CaSrN [P2/m, No. 10], (110) surface, 6.3 Å film
functional: AM05
remark: doubtful: it includes the strain energy of another functional's geometry
E_surf: 0.72 J/m^2

In4BAs2Sb3 [Cm, No. 8], point defect Pb_In (next to 4 Sb), 1 in 12
functional: DFT (PBEsol)
lattice parameter a: 7.485 angstrom
unit-cell edge length b: 4.319 angstrom
c lattice constant: 18.07 angstrom
average nearest-neighbor distance at the 4-coordinate dopant site: 2.870 angstrom
relative change in mean atomic volume: 1.172 %

rutile HfO2 [P42/mnm, No. 136], point defect N_O, 25% N
functional: r2SCAN meta-GGA
net μ_spin per cell: 1 Bohr magnetons
maximum site-projected spin moment: 0.290 Bohr magnetons

ZnO [F-43m], (110) surface, 6.5 Å film
functional: DFT (PBE)
average nearest-neighbor distance: 1.923 angstrom
slab thickness between the outermost nuclei: 4.906 angstrom
minimum interatomic distance: 1.874 angstrom

Ir3CuCo2Al6 [P-3m1]
functional: DFT (PBE)
atomic volume: 13.1 Å³ per atom

SiO2 [C2, No. 5], point defect F_O (site 3 of 5), 1 in 16
functional: DFT (PBE)
calculated largest energy gap near the Fermi level: 3.483 eV
calculated HOMO-LUMO gap: 0.000 eV
expt.: undoped SiO2 (phase not stated): band gap = 9.0 eV (300 K)

Al3AsPSb [C2221]
functional: DFT (PBEsol)
atomic volume: 24.0 Å³ per atom

In4P3As [R3m, No. 160], neutral point defect In_i, 32-atom cell
functional: DFT (PBE)
displacement d_max of the most displaced host atom: 0.365 angstrom

Al5GaAs2P4 [Cm, No. 8]
functional: revPBE
mean density of states in a window of roughly ±0.4 eV centred on EF: 0.216 states/eV per atom

SnP3 [R-3m], neutral Sn vacancy, 32-atom cell
functional: DFT (PBEsol)
remark: doubtful: the average over energy may be far from the value at the Fermi level itself, and can even change the other way
mean density of states in a window of roughly ±0.4 eV centred on EF: 0.203 states/eV per atom

ZrSe2, P substituting for Se in a sheet, 4.17% P
functional: DFT (PBEsol)
distance between the outermost atomic planes: 3.201 angstrom
average nearest-neighbor distance at the 3-coordinate dopant site: 2.523 angstrom
per-atom area change ΔA/A0: -1.179 %

Nb2TaHfN4 [P3m1, No. 156], neutral point defect V_Nb (site 2 of 2), 32-atom cell
functional: DFT (PBEsol)
mean density of states in a window of roughly ±0.4 eV centred on EF: 0.290 states/eV per atom

β-Sn3N4 [P63/m, No. 176]
functional: DFT (PBEsol)
elastic stiffness coefficient c44: 33.88 GPa
ν (Hill average): 0.375
Vickers hardness HV from an empirical formula: 4.737 GPa
polycrystalline longitudinal sound velocity: 5.155 km/s
aggregate shear-wave velocity VS: 2.306 km/s
Debye characteristic temperature from elastic data: 303.8 K
expt.: Sn3N4 (Fd-3m): nanoindentation hardness = 13 GPa (polycrystal, load 0.003 N, nanoindentation)

Bi2Sb2S3TeSe2 [Cm, No. 8]
functional: r2SCAN meta-GGA
calculated band-gap energy: 0.63 eV

hcp Au, (10-10) surface, 15.1 Å film
functional: DFT (PBE)
mean density of states in a window of roughly ±0.4 eV centred on EF: 0.329 states/eV per atom

Zn2Ge2As3P [C2, No. 5]
functional: r2SCAN meta-GGA
As–neighbour distance averaged over the 4 closest atoms: 2.443 angstrom
P–neighbour distance averaged over the 4 closest atoms: 2.357 angstrom

CrTiP [P-62m, No. 189], (10-10) surface, 5.5 Å film
functional: DFT-LDA
remark: doubtful
mean density of states in a window of roughly ±0.2 eV centred on EF: 0.902 states/eV per atom

Co2GaAl [P4/mmm], (110) surface, 8.0 Å film
functional: DFT (PBEsol)
average nearest-neighbor distance: 2.412 angstrom
slab thickness between the outermost nuclei: 6.427 angstrom
minimum interatomic distance: 2.368 angstrom

TaTeF2 [P4/mmm, No. 123], point defect Sb_Te, 1 in 8
functional: DFT (PBEsol)
substitution energy: 0.60 eV

NbV3O8 [C222]
functional: DFT-LDA
atomic volume: 11.0 Å³ per atom

SnIn2Ag9 [P2/m, No. 10], neutral point defect V_In, 24-atom cell
functional: r2SCAN meta-GGA
mean density of states in a window of roughly ±0.4 eV centred on EF: 0.292 states/eV per atom

ZnMg2Si3N6 [Cm, No. 8]
functional: PBE+D3(BJ)
calculated density: 3.663 g/cm3
average nearest-neighbor distance: 1.780 angstrom
lattice parameter a: 5.298 angstrom
unit-cell edge length b: 9.174 angstrom
c lattice constant: 5.554 angstrom
cell angle beta (conventional cell): 108.6 °

wurtzite InN [P63mc], (11-20) surface, 5.3 Å film
functional: DFT (PBEsol)
electron affinity: 4.87 eV
expt.: InN (P63mc): electron affinity = 5.8 eV

skippenite (Bi2Se2Te), free-standing 2D crystal, 2 layers
functional: PBE+D3(BJ)
E_vac − E_VBM: 5.50 eV

CdAs2 [I4122, No. 98], point defect Se_As, 1 in 16
functional: r2SCAN meta-GGA
lattice parameter a: 8.017 angstrom
c lattice constant: 4.802 angstrom
average nearest-neighbor distance at the 4-coordinate dopant site: 2.689 angstrom
relative change in mean atomic volume: 1.148 %

AgAl5S8 [F-43m], neutral S vacancy (next to 4 Al), 28-atom cell
functional: DFT (PBE)
mean outward NN displacement Δr around the defect: 0.032 angstrom
displacement d_max of the most displaced host atom: 0.475 angstrom

Pt3VSe8 [P-3m1, No. 164], free-standing 2D crystal, 1 layer
functional: PBE+D3(BJ)
average nearest-neighbor distance: 2.514 angstrom
distance between the outermost atomic planes: 2.818 angstrom
lattice parameter a: 7.267 angstrom

NaLiSi4N6 [Cm]
functional: DFT (PBE)
calculated band-gap energy: 4.67 eV

SnGe3 [Pmn21, No. 31], (100) surface, 8.4 Å film, hydrogen-capped
functional: DFT (PBE)
slab thickness between the outermost non-H nuclei: 6.359 angstrom
closest contact distance among atoms other than hydrogen: 2.468 angstrom

NbTa [P21/m, No. 11], (100) surface, 5.6 Å film
functional: vdW-DF-C09
remark: doubtful: it includes the strain energy of another functional's geometry
E_surf: 3.13 J/m^2

PbAl2GeI2, free-standing 2D crystal
functional: DFT (PBE)
lattice parameter a: 4.070 angstrom
distance between the outermost atomic planes: 8.674 angstrom

BiAl4W4Sb3 [Imm2, No. 44]
functional: PET-OMat-S (machine-learned potential)
bulk modulus B: 145 GPa